Q: What does r²SCAN with HSE06 band edges give for Al on Ge's site in SrGeO3 (P-1) (site 2i at 0.24 0.2 0.86, in the growth that favours it most)?
A: The formation energy at the VBM for charge state 0 is 2.04 eV and the formation energy at the VBM for charge state -1 is 3.54 eV.

Task: estimate the r²SCAN+U shifted to the HSE06 gap result for Br1 Ce2 La1 O4 (P2/m, #10).
Answer: theoretical offset of the absorption onset above the band gap 0.33 eV, direct absorption onset at α = 10 μm⁻¹ 5.93 eV, optical absorption coefficient for vertical transitions at a wavelength of 589 nm 0.31 per μm and ideal solar cell efficiency for a 0.5 μm thick absorber with direct absorption only 15.1 %

Q: What does HSE06 + spin-orbit coupling give for mobile holes (h⁺) in Bi1 Lu1 O4 (P2/c, #13)?
A: The thermoelectric power (TEP) at room temperature with doping of 1e+18 per cubic centimetre is 678 uV/K, the thermoelectric power (TEP) at room temperature with doping of 1e+19 per cubic centimetre is 480 uV/K, the thermoelectric power (TEP) at room temperature with doping of 1e+20 per cubic centimetre is 287 uV/K and the thermoelectric power (TEP) at room temperature with doping of 1e+21 per cubic centimetre is 124 uV/K.

Q: What does r2SCAN give for the 193Ir Mössbauer spectrum of YScIr (Pnma)?
A: The Ir quadrupole splitting is -5.10 mm/s, the Vzz(Ir) is -33.0 ×10²¹ V/m² and the asymmetry parameter of the electric field gradient at Ir is 0.12.

Task: estimate the G₀W₀@r²SCAN result for Cu3 K1 S2 (C2/m, #12) (geometry optimized with r2SCAN).
Answer: theoretical band-gap energy 1.54 eV
When it is measured, the band gap is 1.46 eV (powder, UV-vis absorption).

Q: What does r2SCAN give for Ag1 Ca2 O6 Os1 (R3, #146)?
A: The Vzz(Os) is 9.75 ×10²¹ V/m², the asymmetry parameter of the electric field gradient at Os is 0.00, the absolute value of the nuclear quadrupole coupling constant of osmium is 203 MHz and the highest ν_NQR(Os) is 101 MHz.

Q: What does r2SCAN give for Au4 P10 Sn1 (R3m, #160)?
A: The Au RMS displacement per axis at 0 K is 0.042 angstrom, the Sn RMS displacement per axis at 0 K is 0.042 angstrom and the P RMS displacement per axis at 0 K is 0.047 angstrom.

Q: What does r²SCAN+U give for TiTaV2O6 (P1)?
A: The Ti RMS displacement per axis at 0 K is 0.039 angstrom, the Ta RMS displacement per axis at 0 K is 0.027 angstrom, the V RMS displacement per axis at 0 K is 0.039 angstrom and the O RMS displacement per axis at 0 K is 0.053 angstrom.

Task: estimate the r2SCAN result for the Mössbauer hyperfine parameters of 189Os in Cu1 Os1 Zr3 (Cmcm, #63).
Answer: osmium nuclear quadrupole coupling e²Qq -3.89 mm/s, Vzz(Os) -5.47 ×10²¹ V/m² and asymmetry parameter of the electric field gradient at Os 0.70

Q: What does r²SCAN with HSE06 band edges give for a Hf antisite on the Sr site (Hf_Sr) in tetragonal SrHfO₃ (I4/mcm, #140) (in the growth limit that most favours this defect) (remark: The perfect crystal gains by a distortion that a defect or a carrier set off in another calculation, so it is probably unstable at 0 K, and these numbers are for the undistorted form)?
A: The defect formation energy at mid-gap is -1.16 eV.

Q: What does r²SCAN + spin-orbit coupling give for O3-NaVS₂?
A: The V orbital moment for magnetization along [124] is -0.040 μB.

Task: estimate the r2SCAN result for Au1 Ir2 La6 Ru1 (R3, #146).
Answer: absolute value of the nuclear quadrupole coupling constant of gold 161 MHz and highest ν_NQR(Au) 80.5 MHz

Q: What does r²SCAN + spin-orbit coupling give for free carriers (electrons) in F7 Sn1 Y1 (P2₁/c, #14)?
A: The thermoelectric power (TEP) at 600 K with doping of 1e+21 per cubic centimetre is -40 uV/K.

Q: What does r2SCAN give for O1 Y3 (R3̄c, #167)?
A: The asymmetry parameter of the electric field gradient at O is 0.00.

Task: estimate the r²SCAN + spin-orbit coupling result for Co9 Fe1 V2 (P4/mmm, #123).
Answer: magnetocrystalline anisotropy coefficient -0.12 MJ/m³ and magnetocrystalline anisotropy (MCA) -0.0082 meV per magnetic atom

Task: estimate the r²SCAN + spin-orbit coupling result for Cl3 Mn1 Tl1 (Pnma, #62).
Answer: orbital moment μL of Mn for b-axis magnetisation 0.005 μB and Mn orbital moment for magnetization along the a axis 0.005 μB

Task: estimate the r²SCAN+rVV10 result for the Mössbauer hyperfine parameters of 197Au in Au3 Br4 Cs8 H1 (R3̄m, #166).
Answer: Au quadrupole splitting -0.10 mm/s, Vzz(Au) -0.83 ×10²¹ V/m² and asymmetry parameter of the electric field gradient at Au 0.88

Q: What does r²SCAN+U+rVV10 give for Au1 I4 Ni1 (C2/m, #12)?
A: The V/N is 32.1 Å³ per atom.

Q: What does r2SCAN give for Ir3 Mn1 (Pmm2, #25)?
A: The asymmetry parameter of the electric field gradient at Mn is 0.13.

Task: estimate the r²SCAN + spin-orbit coupling result for Au1 Pt2 Rh1 (R3̄m, #166).
Answer: rhodium orbital moment m_orb for S ∥ c 0.091 μB, platinum orbital moment m_orb for S ∥ c 0.076 μB, Rh orbital moment for magnetization along the a axis 0.030 μB, Pt orbital moment for magnetization along the a axis 0.100 μB and Au orbital moment for magnetization along the a axis 0.001 μB

Q: What does r²SCAN with HSE06 band edges give for Cl substituting for O (Cl_O) in Ba4 Nb2 O9 (P6₃/m, #176) (crystallographic site 12i, (x, y, z) = (0.11, 0.36, 0.61))?
A: The ΔEb (classical, nonradiative hole capture, q = 0) is 2.05 eV.

Task: estimate the r2SCAN result for c-Zr3N4 (I-43d) (at 300 K).
Answer: 50% thermal conductivity accumulation frequency 99 1/cm and 90% thermal conductivity accumulation frequency 246 1/cm

Q: What does r²SCAN with HSE06 band edges give for a N interstitial (Nᵢ) in cation-ordered wurtzite Zn₃WN₄ (remark: further charges may be stable)?
A: The trap level Et − Ev (3+/2+) is 0.34 eV.

Task: estimate the r2SCAN result for Ba2MoO4 (Immm).
Answer: Weiss constant θ 27 K

Q: What does GW (G₀W₀@r²SCAN) give for Ag2ZnSnTeS3 (Cm)?
A: The theoretical direct gap Eg^dir is 1.07 eV, the theoretical Eg (with SOC) is 1.07 eV and the theoretical SOC-corrected minimum direct gap is 1.07 eV.

Q: What does r²SCAN + spin-orbit coupling give for In2 P2 Sr1 (P6₃/mmc, #194) (remark: The undoped crystal's own electrons and holes change the coefficient by 10 μV/K or more up to 10¹⁸ per cm³ at 900 K, and the second set's often at heavier doping and lower temperature too. Those values hang on the gap, and on giving electrons and holes the same relaxation time. r2SCAN usually makes a gap too narrow. HSE06 gives these bands a gap of 1.03 eV)?
A: The undoped Seebeck coefficient at 900 K is 9 uV/K.

Task: estimate the r2SCAN result for NiPt(CN)6 (Fm-3m) (at 300 K).
Answer: median MFP of heat-carrying phonons 34 nm and median relaxation time of heat-carrying phonons 8.7 ps

Q: What does r2SCAN give for Co3 Cr1 Sc2 (P6₃/mmc, #194)?
A: The Weiss constant θ is 629 K.

Task: estimate the HSE06 result for Pb substituting for Tl (Pb_Tl) in Dy1 Se2 Tl1 (R3̄m, #166) (remark: 4f levels left out).
Answer: trap level Et − Ev (+/0) 1.24 eV, donor ionization energy (+/0) 0.46 eV, acceptor ionization energy (0/−) 1.34 eV and trap depth Ec − Et (0/−) 0.36 eV

Task: estimate the HSE06 with a spin-orbit shift result for a BiBrTe/HfSe₂ van der Waals heterostructure.
Answer: theoretical band gap Eg of HfSe₂ 1.132 eV and theoretical band gap Eg of BiBrTe 1.226 eV

Q: What does r2SCAN give for a neutral vacancy on the Si sublattice (V_Si) in enstatite (MgSiO₃) (8c position, (x, y, z) = (0.2, 0.03, 0.84), silicon-rich environment)?
A: The formation energy E_f is 12.68 eV.

Task: estimate the r2SCAN result for Ir1 Sc2 Si3 (Cm, #8).
Answer: Vzz(Ir) -10.2 ×10²¹ V/m², asymmetry parameter of the electric field gradient at Ir 0.84, absolute value of the nuclear quadrupole coupling constant of iridium 201 MHz and highest ν_NQR(Ir) 111 MHz